Simulation summary

Within DD-r²SCANH with spin-orbit coupling, ZrTiN2Cl2 [Pmm2] is found to have a calculated band gap of 2.38 eV.
Within GGA-PBE, Rb4ZrS4 [P-421c, No. 114] is found to have a magnetic moment of 0.00 μB/atom.
Within GGA-PBE, Hf3Au2 [P42/mnm, No. 136] is found to have a magnetic moment of 0.00 μB/atom.
Within r²SCAN+U, iron sesquioxide [Pnnm, No. 58] is found to have a volume of 12.9 Å³/atom. In experiments on Fe2O3 (R-3c), the volume is 10.09 Å³/atom (diffraction).
Within r²SCAN+rVV10, LiSrAgTe2 [P2/m, No. 10] is found to have a formation energy of -1.19 eV/atom.
Within r2SCAN meta-GGA, KSrIr4Si4 [P4/mmm, No. 123] is found to have a volume of 18.9 Å³/atom.
CsCoO2 [Pna21, No. 33] (element: Co) was studied in PBEsol+U+V, where its mean U by linear response equals 7.33 eV, its mean V to the ligands by linear response equals 1.78 eV and its d share of the valence-band top by PBEsol+U+V equals 17 %.
AuBiSb [C2] was studied in r2SCAN meta-GGA, where its formation energy equals 0.00 eV/atom.